Calculated properties

CeS (space group Fm-3m, no. 225) was studied in PBEsol, where its volume equals 21.9 Å³ per atom. Experiment gives CeS (Fm-3m) a volume of 24.11 Å³/atom (diffraction).
Within MACE-MPA-0 (machine-learned potential), NdIr3B2 (space group P6/mmm, no. 191) (-2.4% strain applied along the [11-20] axis) is found to have a volume of 13.7 Å³ per atom.
Within revPBE, RuCu (space group P4/mmm, no. 123) (remark: without LO-TO splitting) is found to have a maximum zone-center phonon frequency (no LO-TO splitting) of 234 cm-1.
Within PBE, TaVO4 (space group P2/m, no. 10) (remark: not the ground state) is found to have a highest spin magnetic moment among all atomic sites of 1.424 Bohr magnetons.
V2Re3CoGa2 (space group R3m) was studied in PBE (remark: doubtful: it includes the strain energy of another functional's geometry), where its ΔH_f equals -0.06 eV atom⁻¹.
Within HSE06, ilmenite-type MgGeO3 (space group R-3, no. 148) (in the unit cell of MgCoO3) is found to have a computed lowest direct bandgap of 6.005 eV. In the lab, unstrained MgGeO3 (Pbca) shows an optical gap of 5.68 eV (polycrystal, 295 K, diffuse reflectance).
Within PBE, PbGa2O4 (space group Ama2, no. 40) (remark: doubtful) is found to have an average electron effective mass of 0.92 m0.
Ga3AlIn2N6 (space group P31m, no. 157) was studied in PBEsol, where its hole effective mass (harmonic mean over directions) equals 0.380 m0.
Ru6PdNiSi4 (space group Pm, no. 6) (biaxially strained by -1.5% in the (001) plane) was studied in PBE, where its lattice constant a equals 5.212 angstrom, its length of lattice vector b equals 3.950 angstrom, its c-axis length equals 7.572 angstrom, its density equals 9.416 g/cm^3, its nearest-neighbor distance averaged over all atoms equals 2.428 angstrom and its shortest bond length from Ni to its first coordination sphere equals 2.446 angstrom.
LiYSi2O6 (space group P4/mmm, no. 123) (P = 4 GPa) was studied in PET-OMat-S (machine-learned potential), where its Hill shear modulus equals 143.0 GPa, its Young's modulus E in the Hill approximation equals 358.6 GPa, its second-order elastic constant C11 equals 396.3 GPa, its second-order elastic constant C12 equals 155.2 GPa, its second-order elastic constant C13 equals 183.7 GPa and its second-order elastic constant C33 equals 346.2 GPa.
Within PBEsol, ZnTe (space group P6422, no. 181) is found to have a lowest optical-branch frequency at the BZ center (negative for an imaginary mode) of 50.00 cm-1.
Within PET-MAD-S 1.6+D3(BJ) (machine-learned potential), ordered In0.5Ga0.5P0.5As0.5 (space group Pm, no. 6) (biaxially strained by -1.2% in the (100) plane) is found to have an energy relative to the unstrained structure of 2.104 meV/atom and an average in-plane stress (tensile positive) of -1.197 GPa.
A two-dimensional crystal of HfSeS was studied in rSCAN (remark: doubtful), where its electron affinity (EA) equals 4.96 eV.
Within LDA, Cu2InGaO4 (space group C2/m) (+2% uniaxial strain along [001], other dimensions held) is found to have a computed lowest direct bandgap of 0.679 eV.
Within SevenNet-l3i5 (machine-learned potential), ordered ScIn0.5Ga0.5O3 (space group P-3m1, no. 164) is found to have a lowest optical-branch frequency at the BZ center (negative for an imaginary mode) of 59.58 cm-1.
Within PBE+U, ordered PbHf0.5Ti0.5O3 (space group Fm-3m, no. 225) (+2.25% biaxial strain parallel to (001), zero out-of-plane strain) is found to have an energy relative to the unstrained structure of 15.80 meV/atom and an average in-plane stress (tensile positive) of 7.828 GPa.
HfSnO4 (space group I41/a, no. 88) (P = 12 GPa) was studied in MS2, where its average electron effective mass equals 0.39 m0.
ordered SrCuSi0.5Ge0.5 (space group Pmm2, no. 25) was studied in PBEsol, where its volume equals 22.5 Å³ per atom.
Within PBE+D3(BJ), hcp Au (space group P63/mmc) is found to have a mean density of states in a window of roughly ±0.2 eV centred on E_F of 0.309 states/eV per atom and an average Fermi velocity of 12.28 10⁵ m/s.
Within PBEsol, PtNiCu4Ga4 (space group P4mm, no. 99) is found to have a lattice constant a of 3.121 angstrom, a c-axis length of 13.45 angstrom, a density of 9.973 g/cm^3 and a nearest-neighbor distance averaged over all atoms of 2.526 angstrom.
phenacite-type Ge3N4 was studied in PBE0@PBE, where its computed lowest direct bandgap equals 4.456 eV.
Within PBE, a two-dimensional crystal of ordered W0.5Mo0.5O3 (in-plane strain: -1.5%, biaxial) (remark: doubtful) is found to have an energy relative to the unstrained structure of 7.114 meV/atom.
Within PBE, WC-type NbN (space group P-6m2, no. 187) (biaxially strained by -0.8% in the (10-10) plane) is found to have a lowest optical-branch frequency at the BZ center (negative for an imaginary mode) of 514.3 cm-1.
LuTaO4 (space group P-4m2, no. 115) (P = 4.5 GPa) was studied in PBE, where its volume equals 11.1 Å³ per atom. In experiments on LuTaO4 (P2/c) at ambient pressure, the volume is 11.92 Å³/atom (diffraction).